Calculated properties

Crystal, Space group, Case, Method, Remark, Result, measured
Na5As3, P4/mmm, -, DFT (r2SCAN), -, transparency bandwidth above the lowest plasmon energy 0.00 eV; width of the hyperbolic energy window 2.33 eV; C* value in CIELAB colour space 26; CIE 1976 lightness (L*) 83; a* (CIE 1976 L*a*b*) -7; colour coordinate b* 26, -
orthorhombic AlCaSi, "Pnma, no. 62", (001) surface, DFT (r2SCAN), -, vacuum work function 2.66 eV, -
rhombohedral SnIn₃O₆, "R3̄, no. 148", compare: mixture, DFT (LDA), -, volume V calculated within the local density approximation (LDA) 13.13 Å³/atom; LDA-calculated formation enthalpy ΔHf at 0 K -1.777 eV/atom, -
hexagonal OsW₂N, "P6₃/mmc, no. 194", -, DFT (r2SCAN), -, "lowest intraband plasma frequency over all polarization directions 2.02 eV; largest principal plasma frequency 4.79 eV; ħω_p,a 4.79 eV; b-axis plasma energy ħω_p 4.79 eV; Drude plasma frequency for E ∥ c 2.02 eV; RMS Fermi velocity vF,rms 5.27 10⁵ m/s", -
tetragonal RuB (ruthenium monoboride), "I4₁md, no. 109", -, "phonons alone in r2SCAN, at 300 K", -, "electronic mean free path ℓ at T = 300 K from r²SCAN, with any spin–orbit coupling correction included 4.1 nm; phonon contribution to the electrical resistivity at 300 K at the r2SCAN level, with any spin-orbit coupling (SOC) correction included 28.32 micro-ohm cm", -
Zn2SiO4, I-42d, temperature: 300, Boltzmann equation in r2SCAN, -, "Tr(κL)/3 at 300 K from DFT (r2SCAN) and the Boltzmann transport equation 10.46 W m⁻¹ K⁻¹; lowest principal lattice thermal conductivity at 300 K from the phonon Boltzmann equation with r2SCAN force constants 10.19 W m⁻¹ K⁻¹; ratio of maximum to minimum directional lattice thermal conductivity at 300 K from the Boltzmann transport equation with the r2SCAN functional 1.08; ⟨Γ/ω⟩ (phonon BTE, r2SCAN, 300 K) 1.31 %; Wigner coherence term as a fraction of the total lattice thermal conductivity at 300 K (r2SCAN, Boltzmann transport) 2.51 %", -
rhombohedral Al₃GaO₆, "R3, no. 146", -, hybrid DFT (HSE06), -, calculated smallest direct gap 6.90 eV; bandgap calculated with spin–orbit coupling (SOC) 6.81 eV, "Al3GaO6 (alloy, R-3c): band gap 7.88 eV (film, XPS energy-loss onset)"
rhombohedral FeMnMo₆V₂, "R3m, no. 160", (011̄5) surface, DFT (r2SCAN), -, surface energy γ 2.93 J m⁻², -
hexagonal SnTiO₃, "P6₃22, no. 182", -, DFT (r2SCAN), -, calculated electronic band gap 1.41 eV, "SnTiO3 (R-3): band gap 1.82 eV (powder, diffuse reflectance)"
rhombohedral Ge₂Te₅, "R3̄m, no. 166", -, optB86b-vdW, -, theoretical density 6.30 g/cc; signed distance to the hull of all other phases (positive above) 34 meV/atom; electronic DOS g(EF) 0.12 per eV per atom, -
Y8Pt8O27, C2, (111) surface, DFT (r2SCAN), may be polar, surface energy γ 1.52 J m⁻², -
tetragonal GaZn₂Nb, "P4₂/mmc, no. 131", -, DFT (r2SCAN), -, formation enthalpy -0.32 eV/atom, -
cubic SnRhMgSc, "F4̄3m, no. 216", (100) surface, DFT (r2SCAN), -, surface energy γ 0.95 J m⁻², -
trigonal PtPd₃Rb₂Se₆, "P3̄m1, no. 164", -, r2SCAN+rVV10, -, calculated electronic band gap 1.43 eV, -
monoclinic Nb₂Cs₃SbO₆F₆, "P2/c, no. 13", -, a symmetry test for piezoelectricity, -, "maximum thickness-mode coupling k_t² for longitudinal bulk acoustic waves 0.0 %; maximum longitudinal piezoelectric strain coefficient 0.0 pC/N; magnitude of the longitudinal piezoelectric coefficient d33 along c 0.0 pC/N; maximum longitudinal piezoelectric constant e33 0.00 C/m2; max. clamped-film piezoelectric constant e31,f 0.00 C/m2; largest g33 over all crystal orientations 0.0 mV m/N", -
cubic SnO₂ (tin dioxide), "I4̄3m, no. 217", -, r2SCAN+rVV10, -, cell volume per atom 27.7 Å³/atom, SnO2 (P42/mnm): volume 11.92 Å³/atom (diffraction)
hexagonal NbS (niobium monosulfide), "P6̄m2, no. 187", (0001) surface, DFT (r2SCAN), -, surface energy γ 1.07 J m⁻², -
tetragonal In₂PdZnTe₄, "I4̄2m, no. 121", -, DFT (r2SCAN), -, shear modulus of elasticity 18 GPa; Young modulus 47 GPa, -
triclinic Sc₁₅Sb₁₇S₄₈, "P1, no. 1", "gap: HSE06, wavelength: 1310, height: 262", "MPB, on r2SCAN with the gap of HSE06", -, "minimum waveguide pitch (two guides, λ = 1310 nm) 968 nm", -
Rb2AgAu2, Immm, -, r2SCAN+rVV10, -, width of the hyperbolic energy window 0.89 eV; C* value in CIELAB colour space 6; CIE 1976 lightness (L*) 68; a* (CIE 1976 L*a*b*) 6; colour coordinate b* -1; lowest principal plasma energy 2.35 eV, -
trigonal TiScLi₂B₆, "P3m1, no. 156", -, isotropic Eliashberg theory in r2SCAN, -, "Tc (iso. Eliashberg, r2SCAN) 0.3 K", -
copper molybdate-III, -, -, r2SCAN+U, -, total magnetic moment per atom 0.00 μ_B/atom, -
orthorhombic TaTiO₄, "Pmn2₁, no. 31", "double counting: following, bands: r2scan, kelvin: 600, wavelength: 5000", "r2SCAN+DMFT at 600 K with no U on the anions, paramagnetic, from the conductivity under 0.5 eV", -, "ħω_p (DMFT, σ(ω) integrated from 0 to 0.5 eV) 2.70 eV", -
CsSn3BiSb2, Pnma, -, hybrid DFT (HSE06), -, total magnetic moment per atom 0.00 μ_B/atom, -